PET-OMAD-S (machine-learned potential) predicts that TlTi5S8 [C2/m] (+2.4% biaxial strain in the (001) plane) has an E_strain of 7.049 meV per atom and a mean biaxial stress (tension positive) of 2.558 GPa.
SCAN gives Sn2Pb2CGe3 [R3m] (remark: doubtful: it includes the strain energy of another functional's geometry) a ΔEf of 0.5 eV atom⁻¹.
DFT-LDA gives Ni4Al2BiSb [Pm] (+1% uniaxial strain along [001], other dimensions held) an electronic density of states near the Fermi level (within about 0.2 eV) of 0.412 states/eV per atom, an E_strain of 0.788 meV per atom and a stress along the uniaxial loading direction (positive for tension) of 1.788 GPa.
PET-OMat-S (machine-learned potential) gives CoAg2Cu [Pmm2, no. 25] (+3% biaxial strain in the (001) plane, other dimensions held) an E_strain of 18.85 meV per atom and a mean biaxial stress (tension positive) of 6.288 GPa.
DFT (PBEsol) predicts that a two-dimensional crystal of chromium antimony trisulfide (+2.4% biaxial strain in its plane) has a net spin moment of 0.6 μB per atom.
MACE-MPA-0 (machine-learned potential) gives Sc2InGaAl2N6 [C2, no. 5] (at 8 GPa) an average volume per atom of 10 Å3/atom.
DFT (PBE) gives a two-dimensional crystal of HfPtSSe3 (remark: doubtful) an ionization potential of 5.3 eV.
DFT (PBEsol) gives ZrPb [Pm-3m, no. 221] an electronic density of states near the Fermi level (within about 0.2 eV) of 1.425 states/eV per atom.
DFT (PBEsol) gives a two-dimensional crystal of arsenic(III) telluride (+1.6% biaxial strain in its plane) an electron affinity of 4.4 eV.
DFT (PBE) gives w-indium(III) nitride (-0.75% biaxial strain in the (10-10) plane) an average volume per atom of 16 Å3/atom. In the lab, unstrained InN (P63mc) shows a volume of 15.39 Å³/atom (diffraction).
DFT (PBE) gives BaZnOSe [Pm, no. 6] (+1.5% biaxial strain in the (001) plane) an electron effective mass m* of 0.38 m0.
DFT-LDA predicts that NiPt [P-6m2, no. 187] (+3.6% uniaxial strain along [0001], other dimensions held) (remark: doubtful) has an E_strain of 18.98 meV per atom.
PBE0 predicts that ordered ZnS0.8Se0.2 [I-4m2, no. 119] has a theoretical Eg of 3.7 eV.
DFT-LDA predicts that ordered RbCl0.75Br0.25 [Pmmm, no. 47] has a ΔEf of -2.1 eV atom⁻¹.
DFT (PBEsol) gives Na2H2OTe [Pm] (-3% uniaxial strain along [010]) an a-axis length of 4.599 Å, a cell parameter along the b axis of 4.542 Å, a c lattice constant of 4.994 Å, a mass density of 3.050 g/cm^3, an avg. NN distance rNN of 1.659 Å and a shortest bond length from Na to its first coordination sphere of 2.295 Å.
DFT (PBEsol) gives cubic rubidium fluosilicate [Fm-3m, no. 225] (-0.5% uniaxial strain along [001]) a theoretical Eg of 7.3 eV.
WC gives HfZrVN3 [P3m1] (remark: doubtful) an electronic density of states near the Fermi level (within about 0.2 eV) of 0.509 states/eV per atom.
DFT (PBE) predicts that Ni2Cu3Al [Pm, no. 6] (-2.4% biaxial strain in the (001) plane) has an average volume per atom of 12 Å3/atom.
DFT (PBEsol) gives AgNi2Al [F-43m] (at 6 GPa) an a-axis length of 5.815 Å, a mass density of 8.520 g/cm^3, an avg. NN distance rNN of 2.518 Å, a shortest bond length from Ni to its first coordination sphere of 2.518 Å, a distance from Ni to its farthest first-shell neighbor of 2.518 Å and a change in cell volume of -3.227 %.
DFT (PBEsol) predicts that Fe2PtNi9 [P4/mmm] has a net spin moment of 1.0 μB per atom.
DFT (PBE) gives ZrTiN2 [R-3m] (+1.6% biaxial strain in the (0001) plane, other dimensions held) a theoretical Eg of 0.0 eV.
rev-vdW-DF2 gives Ge2InGaTe5 [P3m1, no. 156] a mass density of 6.323 g/cm^3, an avg. NN distance rNN of 2.889 Å, an a-axis length of 4.201 Å, a c lattice constant of 16.63 Å and an average distance from the In site to its 6 nearest neighbors of 3.018 Å.
rev-vdW-DF2 gives Pb2Cd3S4Se [Imm2, no. 44] an electron effective mass m* of 1.14 m0.
r2SCAN meta-GGA predicts that Sc2Y2AlN5 [R3m, no. 160] (at 5 GPa) has a theoretical Eg of 0.5 eV.